Mn4FeNi5 (space group P4/mmm) / GGA-PBE / average DOS within approximately ±0.2 eV of the Fermi level: 0.713 states/eV per atom / spin polarization around the Fermi energy: -57.92 % / maximum local spin moment: 3.541 Bohr magnetons
trigonal SnMoS2Se2 (space group P3m1) / PBE+D3(BJ) / average DOS within approximately ±0.2 eV of the Fermi level: 0.250 states/eV per atom
orthorhombic CoCuGaSb (space group Pmc21), biaxially strained by -1% in the (001) plane / PW91 / average DOS within approximately ±0.2 eV of the Fermi level: 0.339 states/eV per atom
cubic Si7C (space group P-43m), biaxially strained by -4.5% in the (001) plane / MS2 / average DOS within approximately ±0.2 eV of the Fermi level: 0.066 states/eV per atom / strain-induced change in total energy: 54.40 meV/atom / avg. in-plane stress (+ = tension): -11.53 GPa
monoclinic NbPtSe2Te2 (space group P2/m), P = 1 GPa / LDA / average DOS within approximately ±0.2 eV of the Fermi level: 0.738 states/eV per atom
orthorhombic W3Nb3PtAg (space group Pmmm), fixed W3Mo3PtAg cell / r²SCAN / average DOS within approximately ±0.2 eV of the Fermi level: 0.931 states/eV per atom
trigonal MnSiSb2 (space group P3m1), biaxially strained by +1.5% in the (0001) plane / GGA-PBE / average DOS within approximately ±0.2 eV of the Fermi level: 0.481 states/eV per atom / average band velocity magnitude at EF: 4.206 10⁵ m/s / spin polarization around the Fermi energy: -35.54 % / maximum local spin moment: 3.358 Bohr magnetons
Ti2S (space group P-3m1) / LDA / average DOS within approximately ±0.2 eV of the Fermi level: 0.573 states/eV per atom / average band velocity magnitude at EF: 2.275 10⁵ m/s
HfN (space group F-43m) / LAK / average DOS within approximately ±0.2 eV of the Fermi level: 0.289 states/eV per atom / average band velocity magnitude at EF: 8.015 10⁵ m/s
tetragonal AlVSi2S2 (space group P4mm) / GGA-PBEsol / average DOS within approximately ±0.2 eV of the Fermi level: 0.576 states/eV per atom
Fe4Co3Pd (space group Im-3m) / LDA / average DOS within approximately ±0.2 eV of the Fermi level: 1.111 states/eV per atom / spin polarization around the Fermi energy: -72.54 % / maximum local spin moment: 2.688 Bohr magnetons
tetragonal CeMo2CSi2 (space group P4/mmm), +1.5% biaxial (110) strain at constant perpendicular cell length / GGA-PBEsol (remark: doubtful) / average DOS within approximately ±0.2 eV of the Fermi level: 0.849 states/eV per atom
trigonal Si4C3Ge (space group P3m1), P = 1.5 GPa / GGA-PBE / average DOS within approximately ±0.2 eV of the Fermi level: 0.223 states/eV per atom
hexagonal manganese monoarsenide (space group P63/mmc) / r²SCAN / average DOS within approximately ±0.2 eV of the Fermi level: 0.385 states/eV per atom / average band velocity magnitude at EF: 5.590 10⁵ m/s / spin polarization around the Fermi energy: 5.71 % / maximum local spin moment: 3.756 Bohr magnetons [experiment: ordered moment 3.3 μB (for Mn, at 4 K, by neutron diffraction)]
rhombohedral HgAlO2 (space group R-3m) / rSCAN / average DOS within approximately ±0.2 eV of the Fermi level: 0.358 states/eV per atom / average band velocity magnitude at EF: 3.693 10⁵ m/s
tetragonal InLiO (space group P4/mmm), +1.5% biaxial (001) strain at constant perpendicular cell length / GGA-PBE / average DOS within approximately ±0.2 eV of the Fermi level: 0.165 states/eV per atom / strain-induced change in total energy: 2.653 meV/atom / avg. in-plane stress (+ = tension): 1.942 GPa